Calculated properties

Compound & Space group & Case & Method & Remark & Result & experiment \\
\hline
Mg3RhGa2 & Immm & +2% uniaxial strain along [100] & r²SCAN & - & lattice constant a 3.333 Å; b 4.345 Å; length of lattice vector c 14.80 Å; crystallographic density D$_{x}$ 4.883 g/cm3; average nearest-neighbour interatomic distance 2.646 Å; shortest bond length from Rh to its first coordination sphere 2.526 Å & - \\
V$_{2}$Al & I4/mmm, tetragonal & - & r²SCAN & - & lattice constant a 3.113 Å; length of lattice vector c 8.689 Å; crystallographic density D$_{x}$ 5.084 g/cm3; average nearest-neighbour interatomic distance 2.566 Å & - \\
Sr$_{6}$S$_{5}$Se & C2/m, monoclinic & - & HSE & - & lattice constant a 7.441 Å; b 12.89 Å; length of lattice vector c 7.440 Å; crystallographic density D$_{x}$ 3.777 g/cm3; average nearest-neighbour interatomic distance 3.008 Å; lattice parameter β (conventional cell) 109.5 degrees & - \\
Ag$_{2}$ZnPbS$_{4}$ & I$\bar{4}$, tetragonal & - & r²SCAN & - & lattice constant a 5.838 Å; length of lattice vector c 11.13 Å; crystallographic density D$_{x}$ 5.396 g/cm3; average nearest-neighbour interatomic distance 2.414 Å & - \\
SrY$_{2}$Te$_{4}$ & P2/m, monoclinic & - & HSE & - & lattice constant a 7.547 Å; b 4.450 Å; length of lattice vector c 8.075 Å; crystallographic density D$_{x}$ 4.981 g/cm3; average nearest-neighbour interatomic distance 3.094 Å; lattice parameter β (conventional cell) 107.5 degrees & - \\
CaHf$_{2}$Ir$_{2}$ & Fmmm, orthorhombic & - & r²SCAN & - & lattice constant a 6.281 Å; b 6.284 Å; length of lattice vector c 11.12 Å; crystallographic density D$_{x}$ 11.83 g/cm3; average nearest-neighbour interatomic distance 2.783 Å; mean Hf–neighbor distance (4 nearest neighbors) 2.672 Å & - \\
SrPdAu$_{4}$ & Amm2, orthorhombic & - & GGA-PBEsol & - & lattice constant a 4.515 Å; b 5.545 Å; length of lattice vector c 9.646 Å; crystallographic density D$_{x}$ 13.50 g/cm3; average nearest-neighbour interatomic distance 2.835 Å; mean Sr–neighbor distance (18 nearest neighbors) 3.456 Å & - \\
LaCuAl$_{3}$ & Fmm2, orthorhombic & - & GGA-PBEsol & - & lattice constant a 6.014 Å; b 6.038 Å; length of lattice vector c 10.57 Å; crystallographic density D$_{x}$ 4.905 g/cm3; average nearest-neighbour interatomic distance 2.573 Å; mean Al–neighbor distance (4 nearest neighbors) 2.597 Å & - \\
AlBP2 & Pmn21 & - & r²SCAN & - & lattice constant a 3.470 Å; b 6.316 Å; length of lattice vector c 5.733 Å; crystallographic density D$_{x}$ 2.636 g/cm3; average nearest-neighbour interatomic distance 2.075 Å & - \\
Zn$_{4}$Si$_{3}$GeN$_{8}$ & P1, triclinic & - & r²SCAN & - & lattice constant a 5.062 Å; b 5.286 Å; length of lattice vector c 6.297 Å; crystallographic density D$_{x}$ 5.228 g/cm3; average nearest-neighbour interatomic distance 1.820 Å; shortest bond length from Si to its first coordination sphere 1.738 Å & - \\
triclinic CuWO$_{4}$ & - & - & r²SCAN & not the ground state & lattice constant a 4.719 Å; b 4.872 Å; length of lattice vector c 5.872 Å; crystallographic density D$_{x}$ 7.746 g/cm3; average nearest-neighbour interatomic distance 1.849 Å & a = 4.709, b = 5.845, c = 4.884 Å (triclinic cuproscheelite, powder x-ray diffraction, on the paper's own axes), density 7.5 g/cm³ (298 K) \\
Hf$_{4}$RhAu & P4/mmm, tetragonal & - & r²SCAN & - & lattice constant a 3.240 Å; length of lattice vector c 11.13 Å; crystallographic density D$_{x}$ 14.41 g/cm3; average nearest-neighbour interatomic distance 2.894 Å & - \\